{"formula": "Sr2SeS", "sg": "P4/nmm", "case": "4 + 4 superlattice", "xc": "DFT-PBE", "volume [Å3/atom]": 29.6}
{"formula": "cubic perovskite CsCdBr3", "sg": "Pm-3m", "xc": "DFT (r2SCAN)", "theoretical density [g/cm^3]": 4.724, "⟨dNN⟩ [angstrom]": 3.002, "lattice constant a [angstrom]": 5.545, "mean nearest-neighbour (NN) distance of cadmium for a coordination number of 6 [angstrom]": 2.773, "expt.": "a = 5.33 Å (diffraction); CsCdBr3 (hexagonal, P63/mmc): density = 4.77 g/cm³"}
{"formula": "Nb2AlC MAX phase", "sg": "P63/mmc", "xc": "AM05", "density of states within about 0.4 eV of the Fermi energy [states/eV per atom]": 0.381}
{"formula": "TiCrN2", "sg": "P4/nmm, No. 129", "case": "4 + 4 superlattice", "xc": "DFT-PBE", "remark": "not the ground state", "net magnetization [μ_B/atom]": 0.59}